Calculated properties

1. Mg4ZrAg (P4/mmm, no. 123): HSE06 computed band gap 0.0 eV
2. Sb4SSeTe4 (Pm, no. 6): rev-vdW-DF2 computed band gap 0.5 eV
3. CuInGeTe3Se (P1, no. 1): DD-r2SCANH computed band gap 0.9 eV
4. Si3Sb4 (Fd-3m, no. 227): HSE12s computed band gap 0.0 eV
5. Mo3W (Pm-3n, no. 223), on the lattice of Ta3W: r²SCAN computed band gap 0.0 eV
6. Mn3CoRu5Bi3 (Imm2, no. 44): HSE06 computed band gap 0.0 eV
7. Ba3Y4O9 (R3, no. 146): GAM computed band gap 3.7 eV; vs experimental value: band gap 5.59 eV (powder, diffuse reflectance)
8. CdSn2As2 (R-3m): r2SCAN+rVV10 computed band gap 0.0 eV
9. TiCoGe (P-62m, no. 189), -2.4% uniaxial strain along [11-20]: LDA computed band gap 0.0 eV
10. Mg3HfTi2N6 (C2/m, no. 12): DD-RSH-CAM computed band gap 1.8 eV
11. CaMnCr4Se8 (F-43m, no. 216): PBEsol+DMFT computed band gap 1.2 eV
12. Cs4Na2PAs (P-6m2): HSEsol computed band gap 0.9 eV
13. Ta6Nb (R-3, no. 148): r²SCAN computed band gap 0.0 eV
14. Fe3Ga (Immm, no. 71), +1% uniaxial strain along [010]: HSE06 computed band gap 0.0 eV
15. LiMgP (R-3m, no. 166): r2SCANh computed band gap 2.3 eV; vs experimental value: LiMgP (F-43m): optical gap 2.43 eV (taken as a direct gap, at an unstated temperature)
16. InAlPSb (Pmm2, no. 25), on the lattice of InGaPSb: GW (G₀W₀@r2SCAN) computed band gap 1.0 eV
17. SrAlGa4 (P6/mmm, no. 191): PBEsol computed band gap 0.0 eV
18. GeS2 (germanium disulphide) (Pna21, no. 33): DD-RSH-CAM computed band gap 4.1 eV; vs experimental value: GeS2 (phase not stated): band gap 3.4 eV
19. Ga7PSb6 (I-4m2, no. 119): PBEsol+D3 (remark: doubtful: the gap is so narrow that the bands may be crossed or inverted) computed band gap 0.1 eV
20. NaCaLaH6 (P3): vdW-DF computed band gap 3.4 eV
21. B3As2Sb (Imm2, no. 44), +2.4% biaxial strain in the (010) plane: PBEsol computed band gap 0.8 eV
22. Hf4Cr (I4/m, no. 87), on the lattice of Ta4Cr: HSEsol computed band gap 0.0 eV
23. LiAg2Ge (Fm-3m): HSE06 computed band gap 0.0 eV
24. Zn3PCl3 (Pm, no. 6): HSE06 computed band gap 2.7 eV
25. LuHfSbO6 (P312, no. 149), on the lattice of LaHfSbO6: HSE06 computed band gap 4.5 eV
26. AlIn3SnO8 (Cm, no. 8): HSE06 computed band gap 3.2 eV
27. Ca2SnO4 (dicalcium stannate) (I4/mmm, no. 139): M06-SX computed band gap 5.0 eV; vs experimental value: Ca2SnO4 (Pbam): band gap 5.05 eV
28. w-BN (P63mc), -1.5% uniaxial strain along [11-20]: DD-r2SCANH computed band gap 7.2 eV; vs experimental value: unstrained BN (hexagonal (α-BN), P63/mmc): band gap 6.0 eV (approximate)
29. Ag2MgSiS3Se (Cm, no. 8): r²SCAN computed band gap 1.7 eV
30. ZrSnO4 (Cmmm): QSGW computed band gap 5.2 eV
31. Sc2Br4ICl (Cm, no. 8): r²SCAN computed band gap 3.1 eV
32. Sc4Zr2ZnGaC2 (I4/mmm, no. 139): r²SCAN computed band gap 0.0 eV